Simulation summary

r2SCANh run on FeSi2 in Cmce finished: V/N = 12.1 A^3/atom; vs measured: volume 12.54 Å³/atom (diffraction)
HSE06+D3 run on Cr3Ir in Pm-3n finished: V/N = 13.6 A^3/atom; vs measured: volume 12.85 Å³/atom (diffraction)
PBE0 run on Zn2MoO7Se in P21 finished: V/N = 14.4 A^3/atom; vs measured: volume 13.87 Å³/atom (293 K, diffraction)
vdW-DF-cx run on D88 Ti5Si3 finished: V/N = 15.2 A^3/atom; vs measured: volume 15.57 Å³/atom (diffraction)
revPBE+D3 run on marcasite-type FeSe2 in Pnnm finished: V/N = 15.9 A^3/atom; vs measured: volume 16.52 Å³/atom (198 K, diffraction)
HSE06+D3 run on α-MoO3 in Pnma (remark: D3 may have made this false) finished: V/N = 12.6 A^3/atom; vs measured: volume 12.68 Å³/atom (293 K, diffraction)
revPBE run on rock-salt CsH in Fm-3m finished: V/N = 36.1 A^3/atom; vs measured: volume 32.40 Å³/atom (diffraction)
DFT-r2SCAN run on Hf5Sn3 in P63/mcm finished: V/N = 21.8 A^3/atom; vs measured: volume 22.19 Å³/atom (diffraction)
DFT-PBE run on Ag2Sc in I4/mmm finished: V/N = 19.0 A^3/atom
rev-vdW-DF2 run on CaSnSiO5 in C2/c finished: V/N = 12.4 A^3/atom; vs measured: volume 12.17 Å³/atom (diffraction)
r2SCAN+D4 run on dimorphite (As4S3) in Pnma finished: V/N = 26.9 A^3/atom; vs measured: volume 26.28 Å³/atom (diffraction)
rev-vdW-DF2 run on zinc-blende BeS finished: V/N = 14.4 A^3/atom